Computed values

## AlInMgO4 (R3m), uniaxial [0001] strain of +1%
DFT (PBEsol) results
lattice constant a: 3.275 Å
unit-cell parameter c: 25.42 Å
crystallographic density Dx: 4.853 g/cm3
mean distance to the closest neighbouring atom: 1.950 Å
shortest O–neighbor distance in the first coordination shell: 1.871 Å
longest O bond length in the first coordination shell: 2.183 Å

## Al3Cu3MoW (Pmm2), uniaxial [100] strain of -1.6%
DFT (PBE) results
DOS near EF (about ±0.2 eV): 0.523 states/eV per atom
E_strain: 0.950 meV atom⁻¹
applied uniaxial stress (σ > 0 for tension): -1.287 GPa

## SnPbO3 (Amm2)
GW (G0W0@PBE) results
calculated direct band gap: 2.912 eV
measured: SnPbO3 (Fd-3m): band gap 2.8 eV (powder, UV-vis diffuse reflectance)

## Ga3B3N5As (Cm), at the lattice parameters of Al3B3N5As
DFT (PBEsol) results
reciprocal of the direction-averaged inverse hole effective mass: 0.382 m_0

## BiNi4B3O10 (Cm)
PBE+U results
calculated k-mesh bandgap (can be wider than the actual bandgap, values under 0.1 eV given as 0): 2.65 eV

## ordered Si0.5Ge2.5N4 (Pm), +0.75% shear deformation between [010] and [001]
DFT (PBE) results
CBM effective mass: 0.27 m_0

## Ni2PClBr2, isolated sheet, uniaxial strain of -3% in the sheet plane, transverse to the shortest primitive vector
DFT (PBEsol) results
DOS near EF (about ±0.2 eV): 0.445 states/eV per atom
near-EF spin polarization: -18.32 %
largest local spin magnetic moment μ_spin: 0.717 Bohr magnetons
uniaxial stress (tension positive): -2.130 N/m

## ordered In0.5Ga0.5S (P-6m2)
PBE+D3(BJ) results
reciprocal of the direction-averaged inverse hole effective mass: 0.358 m_0

## Al2ScLa3O9 (P4/mmm)
PET-OMat-S (machine-learned potential) results
C44: 19.84 GPa

## ordered BaHf0.5Zr0.5O3 (Fm-3m), uniaxial [110] strain of +1.5%
DFT (PBE) results
volume: 15.1 A^3/atom

## NiPtCo (P3m1)
PW91 results
DOS near EF (about ±0.2 eV): 1.145 states/eV per atom
mean Fermi speed: 3.348 10⁵ m/s
near-EF spin polarization: -69.66 %
largest local spin magnetic moment μ_spin: 1.855 Bohr magnetons

## In12P6As3BiSb2 (P1)
DFT (r2SCAN) results
remark: doubtful: it includes the strain energy of another functional's geometry
E_f: -0.28 eV atom⁻¹

## sylvite (KCl)
hybrid DFT (HSE06) results
calculated direct band gap: 6.457 eV
measured: band gap 8.5 eV

## CdCoTa2O7 (Ima2)
DFT (r2SCAN) results
net spin moment: 0.00 Bohr magnetons per atom

## TiSiC2 (P3m1), ε_biax = +2.4% in the (0001) plane, all other strains zero
RPBE results
reciprocal of the direction-averaged inverse hole effective mass: 0.457 m_0
E_strain: 16.27 meV atom⁻¹
average in-plane normal stress (+ tensile, − compressive): 9.283 GPa

## MnMg (Pm-3m)
DFT (PBEsol) results
remark: not the ground state; without LO-TO splitting
highest phonon wavenumber at q = 0 (without LO–TO splitting): 282 cm^-1

## ordered PbTi0.5Hf0.5O3 (Pmm2)
optB88-vdW results
E_f: -2.77 eV atom⁻¹

## Ga3PNSb (Cm)
MACE-MPA-0 (machine-learned potential) results
E_f: -0.15 eV atom⁻¹

## LiTaNCl (P-6m2)
PET-OMat-S (machine-learned potential) results
volume: 13.4 A^3/atom

## Pt9Fe (P-6m2)
DFT (PBE) results
E_f: -0.01 eV atom⁻¹

## NbAs (I4_1md), at the lattice parameters of NbP
CHGNet 0.3.0 (machine-learned potential) results
compression modulus: 288 GPa
measured: NbAs (tetragonal, I41md): bulk modulus 180 GPa (high-pressure XRD)

## TiO2 (Pa-3), at the lattice parameters of SnO2
DFT (PBEsol) results
Poisson's ratio from the Hill-averaged bulk and shear moduli: 0.292
longitudinal acoustic velocity (polycrystalline average): 7.062 km/s
transverse wave speed cT in a polycrystalline solid: 3.828 km/s
elastic-constant Debye temperature TD: 569.0 K
measured: unstrained TiO2 (phase not stated): Debye temperature 781 K (298 K, from elastic constants, sound velocities); unstrained TiO2 (rutile, P42/mnm): Poisson's ratio 0.281 (single crystal, 298 K, Hill average from single-crystal constants, Brillouin scattering), longitudinal speed of sound 9.27 km/s (polycrystal), transverse speed of sound 5400 m/s (average value)

## AlInO3 (Cm)
SevenNet-l3i5 (machine-learned potential) results
polycrystalline shear modulus in the Voigt-Reuss-Hill approximation: 35.13 GPa
Hill-averaged Young's modulus: 98.14 GPa
Poisson's ratio from the Hill-averaged bulk and shear moduli: 0.397
longitudinal acoustic velocity (polycrystalline average): 6.202 km/s
transverse wave speed cT in a polycrystalline solid: 2.567 km/s
elastic-constant Debye temperature TD: 379.6 K

## Pd3Co (P-6m2), pressurized to 2 GPa
DFT-LDA results
volume: 13.2 A^3/atom